## WZ indium monoarsenide, (101̄0) surface, thickness t = 14.9 Å
GGA-PBE results
computed Eg: 0.45 eV
experiment: InAs (wurtzite, P63mc): band gap 0.48 eV (nanostructure, 10 K, polarized photocurrent spectroscopy)

## rhombohedral Cd₄Hg₄Te₃SSe₄ (space group R3m, no. 160)
HSE06 results
computed Eg: 0.28 eV

## HfVPt5NiSi8 (space group Pm)
r²SCAN results
computed Eg: 0.00 eV

## rhombohedral InGa₄P₅ (space group R3m, no. 160), (112̄0) surface, thickness t = 7.8 Å
LAK results
computed Eg: 1.77 eV

## orthorhombic germanium disulphide (space group Fdd2, no. 43)
GGA-PBEsol results
computed Eg: 2.16 eV
experiment: GeS2 (phase not stated): band gap 3.4 eV

## monoclinic FeTi₂S₂Se₂ (space group C2/m, no. 12), (001) surface, thickness t = 5.2 Å
GGA-PBE results
remark: doubtful
computed Eg: 0.00 eV

## trigonal tin monophosphide (space group P3̄m1, no. 164)
LDA results
computed Eg: 0.00 eV

## orthorhombic CsRbCu₂O₄ (space group Amm2, no. 38), (010) surface, thickness t = 7.6 Å
rSCAN results
computed Eg: 0.58 eV

## rhombohedral scandium sesquioxide (space group R3̄c, no. 167), (0001) surface, thickness t = 7.2 Å
HSE06 results
computed Eg: 6.64 eV
experiment: bulk Sc2O3 (cubic, Ia-3): band gap 6.0 eV

## monoclinic BaAgCuO₂ (space group C2/c, no. 15)
r2SCAN0 results
computed Eg: 4.02 eV

## hexagonal MgZnSe₂ (space group P6₃mc, no. 186)
GGA-PBE results
computed Eg: 1.55 eV

## hexagonal Ge₃Si (space group P6₃mc, no. 186)
GLLB-SC results
computed Eg: 0.54 eV

## HfSn4S10 (space group C2/m), sheet, 2 layers
HSE06 results
remark: doubtful: the k-mesh, or the interpolation on it, may be too coarse
computed Eg: 1.95 eV

## orthorhombic BaSrZr₂O₆ (space group Pmm2, no. 25)
B3LYP results
computed Eg: 5.22 eV

## monoclinic gallium sesquioxide
HSE06@PBE results
computed Eg: 4.04 eV
experiment: band gap 5.0 eV (β)

## tetragonal AlGaSb₂ (space group P4̄m2, no. 115)
r²SCAN results
computed Eg: 0.77 eV

## tetragonal Na₂ClF (space group P4/mmm, no. 123), (110) surface, thickness t = 5.3 Å
GGA-PBE results
computed Eg: 5.12 eV

## R-diniobium pentoxide (space group C2/m, no. 12), (100) surface, thickness t = 12.9 Å
GGA-PBEsol results
computed Eg: 1.58 eV
experiment: bulk Nb2O5 (U3O8 type): band gap 3.3 eV

## orthorhombic NbV (space group Cmmm, no. 65), (010) surface, thickness t = 9.3 Å
GGA-PBE results
computed Eg: 0.00 eV

## Sn2Pb6Se5TeS2 (space group Pm)
HSE06 results
computed Eg: 0.41 eV

## hexagonal diamond elemental silicon (space group P6₃/mmc, no. 194)
HSE06@PBE results
computed Eg: 0.97 eV
experiment: band gap 1.2 eV (4-layer polytype, optical transmission)

## SiGeO4 (space group P21), (100) surface, 13.2 Å film
HSE06 results
computed Eg: 2.71 eV

## trigonal ScAlN₂ (space group P3m1, no. 156), (112̄0) surface, thickness t = 6.7 Å
revPBE results
computed Eg: 2.28 eV

## orthorhombic diantimony trisulfide (space group Pnma, no. 62), two-dimensional crystal, 1-layer-thick film
PBE+D3 results
computed Eg: 1.20 eV
experiment: bulk Sb2S3 (antimonite, Pnma): band gap 1.7 eV